Calculated properties

| formula | space group | case | functional | remark | result | expt. |
|---|---|---|---|---|---|---|
| CaCdCu | P4/nmm, tetragonal | - | r2SCAN | - | electron-phonon resistivity at 300 K 11.0 μΩ-cm | - |
| Zr$_{2}$NiPb | P2$_{1}$/m, monoclinic | - | PBEsol | without LO-TO splitting | top zone-centre optical mode 200 cm^-1 | - |
| ordered In$_{0.2}$Al$_{0.8}$P | R3m, rhombohedral | - | PBEsol | - | average volume per atom 21.4 Å^3/atom | - |
| MgSc$_{2}$Ga | Fm$\bar{3}$m, cubic | - | SevenNet-l3i5 (machine-learned potential) | - | average volume per atom 20.7 Å^3/atom | - |
| KLiSe | P4/nmm, tetragonal | under an applied pressure of 3 GPa | SCAN | - | calculated minimum vertical band gap 3.652 eV | - |
| Ti4RuAg | P4/mmm | - | PET-OMat-S (machine-learned potential) | - | elastic stiffness coefficient c$_{44}$ 71.35 GPa; Voigt-Reuss-Hill Poisson ratio ν$_{VRH}$ 0.292; polycrystalline longitudinal sound velocity 5.551 km/s; v$_{t}$ (polycrystal) 3.008 km/s; θ$_{D}$ from elastic constants 392.9 K | - |
| Mg$_{2}$AuGaSe$_{4}$ | I$\bar{4}$2m, tetragonal | under an applied pressure of 4 GPa | HSE06 | - | relative volume variation -6.099 % | - |
| Sr$_{3}$PbSe$_{4}$ | Pmmm, orthorhombic | - | PET-OMat-S (machine-learned potential) | - | average volume per atom 31.1 Å^3/atom | - |
| chalcopyrite cadmium germanium arsenide | I$\bar{4}$2d, tetragonal | shear strain of +3.6% between the [001] and [110] directions | r2SCAN | - | minimum optical phonon frequency ω$_{min}$ at the Γ point (imaginary modes negative) 46.39 cm^-1 | - |
| Pb$_{3}$SnSe$_{3}$Te | R3m, rhombohedral | biaxial ε$_{∥}$ = -2%, (0001) plane | r2SCAN | - | average volume per atom 29.8 Å^3/atom | - |
| GaAlNP | Cc | - | evGW0@r²SCAN | - | calculated E$_{g}$ 2.58 eV | - |
| Ru2CdAl3 | Cmmm | - | LAK | doubtful: it includes the strain energy of another functional's geometry | formation energy per atom -0.42 eV atom⁻¹ | - |
| hcp cadmium | P6$_{3}$/mmc, hexagonal | under an applied pressure of 6 GPa | r2SCAN | doubtful: the k-mesh, or the interpolation on it, may be too coarse | average volume per atom 19.6 Å^3/atom | Cd (P63/mmc) at ambient pressure: volume 21.59 Å³/atom (diffraction) |
| Mg3Ca | Pm-3m | on the lattice of Mg3Y | PET-OMat-S (machine-learned potential) | - | minimum optical phonon frequency ω$_{min}$ at the Γ point (imaginary modes negative) 156.9 cm^-1 | - |
| MgHfIrIn | F$\bar{4}$3m, cubic | - | DD-r²SCANH | - | calculated E$_{g}$ 1.16 eV | - |
| HfZrSe2Te2 | P-3m1 | - | HSE06+D3(BJ) | - | calculated E$_{g}$ 0.00 eV | - |
| Mg3GeC2N6 | C2/m | - | PET-OMAD-S (machine-learned potential) | - | highest Γ-point phonon frequency of the simulation cell 2040 cm^-1 | - |
| MgAg$_{2}$Al$_{2}$ | C2/m, monoclinic | biaxial ε$_{∥}$ = +1.2%, (001) plane | r²SCAN+SOC | - | mean density of states in a window of roughly ±0.2 eV centred on E$_{F}$ 0.235 states/eV per atom; mean biaxial stress (tension positive) 1.256 GPa | - |
| Ta2WCN2 | Cm | - | PBEsol | - | mean density of states in a window of roughly ±0.2 eV centred on E$_{F}$ 0.083 states/eV per atom; G$_{VRH}$ 261.8 GPa; Hill-averaged Young's modulus 636.2 GPa; directionally averaged resistivity–mean free path product 81.03 10⁻¹⁶ Ω m²; Voigt-Reuss-Hill Poisson ratio ν$_{VRH}$ 0.215; polycrystalline longitudinal sound velocity 6.852 km/s | - |
| AgZn2AlSe4 | I-42m | - | vdW-DF3-opt2 | - | direction-averaged hole mass m$_{h}$ (harmonic mean) 0.287 m0 | - |
| zinc-blende mercury telluride | - | under an applied pressure of 4 GPa | LDA | - | calculated E$_{g}$ 0.00 eV | HgTe (F-43m) at ambient pressure: band gap 0.0 eV (300 K) |
| AlSn$_{3}$Cu$_{2}$ | Fmm2, orthorhombic | ε_[010] = -1.2%, uniaxial | MACE-MPA-0 (machine-learned potential) | - | minimum optical phonon frequency ω$_{min}$ at the Γ point (imaginary modes negative) 54.00 cm^-1 | - |
| Au$_{2}$SnSTe$_{2}$ | P3m1, trigonal | - | r2SCAN | - | average volume per atom 23.9 Å^3/atom | - |
| zinc-blende aluminum antimonide | - | biaxial ε$_{∥}$ = +2.4%, (110) plane | r2SCAN | - | strain energy 12.17 meV/atom; mean biaxial stress (tension positive) 2.677 GPa | - |
| magnesium cyanamide | R$\bar{3}$m, rhombohedral | shear strain of +2.25% between the [11$\bar{2}$0] and [1$\bar{1}$00] directions | HSE06 | - | calculated minimum vertical band gap 5.838 eV; strain energy 0.908 meV/atom; shear stress 1.183 GPa | - |
| NaLi$_{2}$AcP$_{2}$ | P$\bar{3}$m1, trigonal | - | PBEsol | - | θ$_{D}$ from elastic constants 369.2 K | - |
| Pb6Se3TeS2 | C2/m | - | PET-OMAD-S (machine-learned potential) | - | minimum optical phonon frequency ω$_{min}$ at the Γ point (imaginary modes negative) -37.51 cm^-1 | - |
| BaInZnGa$_{2}$ | F222, orthorhombic | - | WC | - | mean density of states in a window of roughly ±0.4 eV centred on E$_{F}$ 0.328 states/eV per atom | - |
| WAu$_{6}$Sn | P4/mmm, tetragonal | - | PBEsol | - | minimum optical phonon frequency ω$_{min}$ at the Γ point (imaginary modes negative) 33.81 cm^-1 | - |
| InAl2BP4 | R3m | at 8 GPa | PBEsol | - | lattice parameter along the a axis 3.648 Å; lattice parameter c 37.17 Å; density 3.530 g/cm3; average nearest-neighbor distance 2.193 Å; minimum first-shell coordination distance d$_{min}$ of In 2.400 Å; largest In–ligand distance in the first coordination shell 2.457 Å | - |
| spinel magnesium scandium selenide | - | - | HSE06 | - | average volume per atom 24.9 Å^3/atom | - |
| BaGa$_{2}$As$_{2}$O$_{7}$ | R32, rhombohedral | - | MACE-MPA-0 (machine-learned potential) | - | formation energy per atom -2.01 eV atom⁻¹ | - |